{"compound": "TePF", "space_group": "P-6m2", "method": "DFT (LDA)", "calculated bandgap [eV]": 0.00}
{"compound": "TiF2Br2", "space_group": "Cmmm, no. 65", "system": "-0.8% (010) biaxial strain", "method": "optB88-vdW", "energy difference ΔE with respect to the unstrained lattice [meV atom⁻¹]": 1.534, "average in-plane stress (tensile positive) [GPa]": -1.289}
{"compound": "La2PbTiO6", "space_group": "P4/mmm, no. 123", "method": "MACE-MPA-0 (machine-learned potential)", "heat of formation [eV per atom]": -2.50}
{"compound": "Ga2AlN3", "space_group": "P3m1, no. 156", "system": "(0001)-plane biaxial strain: -1.5%, cell clamped out of plane", "method": "DFT-PBEsol", "electron band mass [m_e]": 0.24}
{"compound": "D022 MoAl3", "method": "PET-OMat-S (machine-learned potential)", "heat of formation [eV per atom]": -0.27}
{"compound": "AlTaSe2Te2", "system": "sheet", "method": "DFT-PBE", "remark": "doubtful", "WF [eV]": 4.88}
{"compound": "VCoSi", "space_group": "F-43m", "system": "-2% biaxial strain in the (001) plane", "method": "DFT-PBEsol", "reciprocal of the direction-averaged inverse hole effective mass [m_e]": 0.645, "energy difference ΔE with respect to the unstrained lattice [meV atom⁻¹]": 12.60, "average in-plane stress (tensile positive) [GPa]": -7.922}
{"compound": "As2AlB3N6", "space_group": "P3m1", "method": "PBE+D3(BJ)", "lattice parameter a [Å]": 2.670, "c-axis lattice parameter [Å]": 21.12, "mass density [g cm⁻³]": 3.735, "mean nearest-neighbour distance [Å]": 1.717, "minimum first-shell distance around As [Å]": 1.864, "largest As–ligand distance in the first coordination shell [Å]": 2.007}
{"compound": "Al3GaSb2As2", "space_group": "Fmm2", "system": "+1.6% biaxial strain in the (001) plane", "method": "MACE-MPA-0 (machine-learned potential)", "energy difference ΔE with respect to the unstrained lattice [meV atom⁻¹]": 3.017, "average in-plane stress (tensile positive) [GPa]": 1.121}
{"compound": "InGa2N3", "space_group": "Cmc21, no. 36", "system": "-1.5% [100] uniaxial strain", "method": "PET-OMAD-S (machine-learned potential)", "volume per atom [A^3/atom]": 12.6}
{"compound": "ZrTiFe2H2", "space_group": "Amm2, no. 38", "method": "MACE-MPA-0 (machine-learned potential)", "volume per atom [A^3/atom]": 10.4}
{"compound": "SrBiS2F", "space_group": "P4/nmm, no. 129", "method": "rev-vdW-DF2", "volume per atom [A^3/atom]": 23.4, "lab value": "volume = 22.98 Å³/atom (300 K, diffraction)"}
{"compound": "LuGaO3", "space_group": "P63/mmc", "method": "DFT-PBEsol", "calculated minimum direct band gap [eV]": 2.437}
{"compound": "Sc3Y2Al3N8", "space_group": "Cm, no. 8", "system": "-2.4% (010) biaxial strain", "method": "DFT-PBE", "electron band mass [m_e]": 0.39}
{"compound": "CuGe3Te4", "space_group": "Cmmm, no. 65", "system": "+1.6% [001] uniaxial strain", "method": "CHGNet 0.3.0 (machine-learned potential)", "volume per atom [A^3/atom]": 25.5}
{"compound": "Gd2Co17C3", "space_group": "R-3m", "method": "PBE+U", "heat of formation [eV per atom]": -0.03}
{"compound": "In2GaAlSb4", "space_group": "Pmm2, no. 25", "system": "+3% uniaxial deformation along [010], cell otherwise fixed", "method": "DFT (r2SCAN)", "energy difference ΔE with respect to the unstrained lattice [meV atom⁻¹]": 7.640, "uniaxial stress σ (positive in tension) [GPa]": 2.481}
{"compound": "NiAgCu2", "space_group": "R-3m, no. 166", "method": "MACE-MPA-0 (machine-learned potential)", "remark": "without LO-TO splitting", "top zone-centre optical mode [cm^-1]": 248}
{"compound": "RuFe2Ni", "space_group": "P4/mmm", "system": "at 10 GPa", "method": "DFT (LDA)", "near-Fermi-level density of states (DOS, window half-width ≈ 0.2 eV) [states/eV per atom]": 1.270, "spin polarization near EF [%]": -6.46, "highest spin magnetic moment among all atomic sites [μ_B]": 2.052}
{"compound": "WTaSe2Te2", "space_group": "P3m1, no. 156", "system": "P = 4 GPa", "method": "rev-vdW-DF2", "lattice parameter a [Å]": 3.435, "c-axis lattice parameter [Å]": 12.90, "mass density [g cm⁻³]": 9.797, "mean nearest-neighbour distance [Å]": 2.625, "minimum first-shell distance around Se [Å]": 2.553, "largest Se–ligand distance in the first coordination shell [Å]": 2.576}
{"compound": "Ba3HfO5", "space_group": "I4/mcm", "method": "SevenNet-0 (machine-learned potential)", "compression modulus [GPa]": 57}
{"compound": "Ti4O5", "space_group": "I4/m, no. 87", "method": "DFT (LDA)", "volume per atom [A^3/atom]": 9.6}
{"compound": "GaPO4", "space_group": "I-4, no. 82", "system": "+2.4% [110] uniaxial strain", "method": "DFT (LDA)", "remark": "doubtful", "reciprocal of the direction-averaged inverse hole effective mass [m_e]": 3.917}
{"compound": "Fe3Co2Ni2", "space_group": "Cm, no. 8", "system": "+3% (010) biaxial strain", "method": "EAM (force field)", "energy difference ΔE with respect to the unstrained lattice [meV atom⁻¹]": 17.47, "average in-plane stress (tensile positive) [GPa]": 7.688}
{"compound": "SnGe2Si5", "space_group": "P3m1, no. 156", "system": "P = 2 GPa", "method": "SCAN", "near-Fermi-level density of states (DOS, window half-width ≈ 0.2 eV) [states/eV per atom]": 0.105}
{"compound": "VOBr", "system": "2D sheet, in-plane strain: +1.5%, biaxial", "method": "DFT (r2SCAN)", "E_vac − E_CBM [eV]": 5.35}
{"compound": "PdPt3", "space_group": "Pm-3m", "system": "+1.2% shear strain between [110] and [001]", "method": "DFT (r2SCAN)", "near-Fermi-level density of states (DOS, window half-width ≈ 0.2 eV) [states/eV per atom]": 1.730, "energy difference ΔE with respect to the unstrained lattice [meV atom⁻¹]": 0.492, "tangential stress [GPa]": 0.865}
{"compound": "W2Mo2Se7Te", "space_group": "P3m1, no. 156", "system": "-3% (0001) biaxial strain", "method": "PBE+D3(BJ)", "strain along the (0001) plane normal [%]": 1.265}
{"compound": "Bi4S3Te3", "space_group": "R3m, no. 160", "method": "MACE-MPA-0+D3(BJ) (machine-learned potential)", "volume per atom [A^3/atom]": 29.6}
{"compound": "NaCl-type GaP", "method": "GFN1-xTB (tight binding)", "volume per atom [A^3/atom]": 18.7, "lab value": "GaP (F-43m): volume = 20.24 Å³/atom (diffraction)"}
{"compound": "RuPdPt2Ge4", "space_group": "Pm, no. 6", "method": "SCAN", "calculated bandgap [eV]": 0.00}
{"compound": "WMoCu3Al3", "space_group": "Pmm2", "system": "-0.8% uniaxial strain along [100]", "method": "DFT-PBE", "lattice parameter a [Å]": 3.670, "cell parameter along the b axis [Å]": 3.722, "c-axis lattice parameter [Å]": 8.240, "mass density [g cm⁻³]": 8.134, "mean nearest-neighbour distance [Å]": 2.614, "minimum first-shell distance around Al [Å]": 2.614}